DFT results

Within r²SCAN+D3(BJ), a sheet of Sb2SSeTe (No. 6) (2L) (remark: doubtful) is found to have an IP of 4.86 eV.
Within HSE06@PBE, anatase-type zirconium dioxide (110) (film 4.2 angstroms in thickness) is found to have an IP of 6.52 eV.
A sheet of SbAsI6 (No. 146) (1L) was studied in DFT-LDA, where its IP equals 6.00 eV.
A sheet of ordered Sn0.5Ge0.5Se2 was studied in GGA-PBE, where its IP equals 5.71 eV.
ordered Si0.5Ge0.5 (0001) (No. 187) (film thickness: 12.9 Å, termination: H) was studied in GGA-PBE, where its IP equals 4.34 eV.
Within revPBE, ordered GaP0.4As0.6 (010) (No. 8) (film 7.9 angstroms in thickness) is found to have an IP of 4.96 eV.
Within GGA-PBEsol, ordered AlP0.5As0.5 (11-20) (No. 160) (film 3.9 angstroms in thickness) is found to have an IP of 5.85 eV.
A sheet of cadmium titanium chloride (CdTiCl6) (No. 5) (2L) was studied in HSEsol, where its IP equals 8.74 eV.
Within HSE06@PBE, γ-TaNO (100) (film 6.2 angstroms in thickness) is found to have an IP of 8.14 eV.
In the lab, SnO2 (P42/mnm) shows an ionisation energy of 8.6 eV. Within HSE, anatase-type stannic oxide (001) (film 10.4 angstroms in thickness) (remark: doubtful: the step to a band edge, which was taken from another method's bands, may not hold here) is found to have an IP of 7.53 eV.
A (100) film of CsCNS (thickness of about 8 Å, with substitution of the outermost S by Se) was studied in HSE06@PBE, where its IP equals 5.99 eV.
Within GGA-PBEsol, ordered Mg0.5Zn0.5O (11-20) (No. 156) (film 6.6 angstroms in thickness) is found to have an IP of 5.92 eV.
Within GGA-PBE, PbCdSSe (11-20) (No. 160) (film 4.1 angstroms in thickness) is found to have an IP of 5.16 eV.
In experiments on the (110) surface of GaP (F-43m), the ionisation energy is 6.01 eV ((110) face). Within HSE, the (110) surface of zinc-blende GaP (F-43m) (21.1 Å film) is found to have an IP of 5.77 eV.
Within r²SCAN, the (100) surface of Zn6SeTe5 (C2) (12.7 Å film) is found to have an IP of 5.46 eV.
Within DFT-LDA, a sheet of ordered GaTe0.5Se0.5 (No. 156) (2L) (remark: doubtful) is found to have an IP of 5.45 eV.
Cd2AsCl (11-20) (No. 156) (film 6.6 angstroms in thickness) was studied in GGA-PBEsol, where its IP equals 5.31 eV.
Within PBE+D3, a sheet of ordered In0.375Ga0.625Se (No. 8) (1L) is found to have an IP of 5.80 eV.
A (10-10) film of gallium(III) arsenide (GaAs) (thickness ≈ 10 Å) was studied in HSE06@PBE, where its IP equals 5.28 eV.
TlAlSSe (11-20) (No. 160) (film 7.3 angstroms in thickness) was studied in DFT-LDA, where its IP equals 5.56 eV.
Within LAK, alpha-lead(II) fluoride (010) (No. 62) (film 9.6 angstroms in thickness) is found to have an IP of 6.34 eV.
As measured, SiO2 (amorphous) has an ionisation energy of 9.4 eV. The (001) facet of low cristobalite (silicon dioxide) (film 8.8 angstroms in thickness) was studied in r²SCAN+D4, where its IP equals 8.41 eV.
Within GGA-PBEsol, InAl2P2As (100) (No. 44) (film 4.0 angstroms in thickness) is found to have an IP of 5.69 eV.
Within DFT-LDA, monoclinic hafnia (001) (film 10.3 angstroms in thickness) is found to have an IP of 7.42 eV.